SG4 predicts that the (110) facet of TiNb2Mo (space group Fm-3m, No. 225) (11.3 Å film) (remark: doubtful: it includes the strain energy of another functional's geometry) has a surface energy of 2.4 J m⁻².

optB86b-vdW predicts that a Fe-on-Pd substitution (Fe_Pd) (site 1 of 3) in Pd3CuSe6 (space group R3, No. 146) (1 in 12) has a near-Fermi-level density of states (DOS, window half-width ≈ 0.4 eV) of 0.503 states/eV per atom.

PBEsol predicts that ordered Mg0.375Zn0.5Cd0.125S0.25Se0.25Te0.5 (space group P1, No. 1) has an energy relative to the composition-weighted average of Zn2Cd2SSeTe2 and Mg2Zn2SSeTe2 in their P-4 forms of -0.148 meV atom⁻¹ and a harmonic mean of the directional hole effective masses of 0.357 mₑ.

HSEsol predicts that the (010) surface of Mg2AgInS4 (space group Cm) (8.1 Å film) has a calculated energy gap of 2.6 eV.

HSE06 predicts that MnSbS2Cl (space group Pnma, No. 62) (remark: not the ground state) has a calculated maximum gap around the Fermi energy of 2.160 eV, a calculated energy gap between occupied and unoccupied states of 2.160 eV and a largest atomic spin magnetic moment of 4.568 μ_B.

r2SCAN predicts that LaTiP2O8 (space group C2, No. 5) has a largest atomic spin magnetic moment of 0.745 μ_B.

PBEsol gives the (010) surface of MgZn3SSe3 (space group Cm) (8.0 Å film) an E_vac − E_VBM of 6.0 eV.

HSE06 predicts that a neutral Al vacancy (site 1 of 2) in LiHAlPO5 (space group P-1) (36-atom cell, from the pure elements) (remark: doubtful: it includes the strain energy of another functional's geometry) has a defect formation energy of 14.3 eV.

optB86b-vdW gives a Pt-on-Co substitution (Pt_Co) (14-fold site) in Co5Al6 (space group C2/m, No. 12) (1 in 15) a near-Fermi-level density of states (DOS, window half-width ≈ 0.4 eV) of 0.448 states/eV per atom.

PBEsol predicts that TiCoNi2Al2 (space group Cmmm) has a compression modulus of 180 GPa.

rev-vdW-DF2 gives the (0001) facet of La2Pd6Zn (space group P-3m1, No. 164) (11.7 Å film) an electron work function of 4.7 eV.

r2SCAN+rVV10 gives a Na-on-Cr substitution (Na_Cr) in TaCr2 (space group Fd-3m, No. 227) (1 in 16) a near-Fermi-level density of states (DOS, window half-width ≈ 0.4 eV) of 0.723 states/eV per atom.

HLE17 predicts that a sheet of CrSCl (space group Pmmn) (1 layer) has a largest atomic spin magnetic moment of 3.315 μ_B.

r2SCAN+D3(BJ) gives a 2D form of ZrVTe4 (space group P2/m, No. 10) (1 layer) (remark: doubtful) a near-Fermi-level density of states (DOS, window half-width ≈ 0.2 eV) of 0.361 states/eV per atom and a DOS spin polarization near EF of 50.03 %.

PBEsol predicts that the (10-10) facet of U4ReOsAl6 (space group P-3m1, No. 164) (13.6 Å film) (remark: doubtful: the cells may differ in a second way, such as a distortion that only some of them made, so their differences needn't come from the stated change) has a magnetization M of 0.2 Bohr magnetons per atom.

HSE06 gives Zn substituting for Ga in GaAlB2As4 (space group Amm2) (1 in 4) a calculated maximum gap around the Fermi energy of 0.878 eV and a calculated energy gap between occupied and unoccupied states of 0.000 eV.

HSE06 gives Co4PdNi (space group P3m1, No. 156) (remark: doubtful: it includes the strain energy of another functional's geometry) an E_form of -0.1 eV per atom.

WC gives the (110) facet of Cu2AlTeSe2 (space group Cmc2_1, No. 36) (11.9 Å film) (remark: doubtful: it includes the strain energy of another functional's geometry) a surface energy of 0.4 J m⁻².

HSE06 predicts that SrLa2SnO6 (space group P21/c) has a calculated energy gap of 3.4 eV.

r2SCAN+SOC gives the (11-20) facet of WTiSiC3 (space group P3m1, No. 156) (9.5 Å film) an electron work function of 4.1 eV.

MACE-MPA-0 (machine-learned potential) gives corundum-type Ti2O3 an elastic stiffness constant C44 of 61.14 GPa, a ν_VRH of 0.392, a longitudinal wave speed cL in a polycrystal of 7.779 km/s, a transverse elastic wave velocity in the polycrystal of 3.284 km/s and a Debye temperature derived from elastic moduli of 503.9 K. When it is measured, the Poisson's ratio is 0.303 (α-Al2O3 type, 300 K, Hill average of single-crystal constants, ultrasonic pulse), the longitudinal speed of sound is 8.535 km/s (α-Al2O3 type, 296 K, Hill average of single-crystal constants, ultrasonic pulse), the transverse speed of sound is 4.529 km/s (α-Al2O3 type, 300 K, Hill average of single-crystal constants, ultrasonic pulse) and the Debye temperature is 691.7 K (α-Al2O3 type (trigonal), single crystal, 296 K, from elastic constants, from Hill average moduli, ultrasonic pulse).

PET-OMat-S (machine-learned potential) predicts that ordered Cd0.75Hg0.25Se0.75S0.25 (space group Amm2, No. 38) has an E_form of -0.5 eV per atom.

HISS predicts that the (100) facet of CoCu4Al5 (space group C2/m, No. 12) (15.0 Å film) has a near-Fermi-level density of states (DOS, window half-width ≈ 0.2 eV) of 0.282 states/eV per atom.

HSE12 predicts that a (010) thin film of Ta3Al (about 10 Å thick (on the ordered crystal's own axes), with Ga for the outermost Al) has a calculated energy gap of 0.0 eV.

PBEsol predicts that Sc substituting for Sn in kesterite Cu2ZnSnSe4 (space group I-4) (1 in 5) has an energy of substitution of -2.3 eV.

MS-B86bl predicts that the (110) facet of SrZrO3 (space group C2/c, No. 15) (11.1 Å film) has an E_vac − E_VBM of 4.5 eV.

DD-r2SCANH predicts that a Cr-on-Ga substitution (Cr_Ga) (site 1 of 2) in 3R-GaSe (1 in 14) (remark: doubtful: the moment doesn't fit the electron count, so bands are partly filled on this k-mesh) has a calculated maximum gap around the Fermi energy of 0.712 eV, a calculated energy gap between occupied and unoccupied states of 0.000 eV, a total spin moment ms of the cell of 3.25 μ_B and a largest atomic spin magnetic moment of 3.419 μ_B. Experimentally, undoped GaSe (R3m) has a band gap of 2.01 eV (295 K, photoluminescence peak).

HSE06 predicts that the (110) facet of Sc4RuAg3 (space group P4/mmm, No. 123) (11.5 Å film) (remark: doubtful: it includes the strain energy of another functional's geometry) has a surface energy of 1.4 J m⁻².

PET-OMAD-S (machine-learned potential) predicts that Y2Pt2Ga (space group P4/mbm, No. 127) has an average volume per atom of 20 Å^3/atom.

PBEsol predicts that ordered In0.6Al0.4P0.8As0.2 (space group Imm2, No. 44) has a length of lattice vector a of 4.060 Å, a b-axis length of 4.070 Å, a c lattice constant of 28.74 Å, a calculated density of 4.176 g cm⁻³, an average nearest-neighbor distance ⟨dNN⟩ of 2.456 Å and a separation of the closest pair of atoms of 2.395 Å.

HSE06 predicts that a Zr-on-Sr substitution (Zr_Sr) (site 1 of 2) in Sr2IrZn (space group R3m, No. 160) (1 in 14) has a near-Fermi-level density of states (DOS, window half-width ≈ 0.4 eV) of 0.513 states/eV per atom.

PET-OMat-S (machine-learned potential) gives the (100) facet of ZrIrP (space group Pnma, No. 62) (9.7 Å film) a surface energy of 2.2 J m⁻².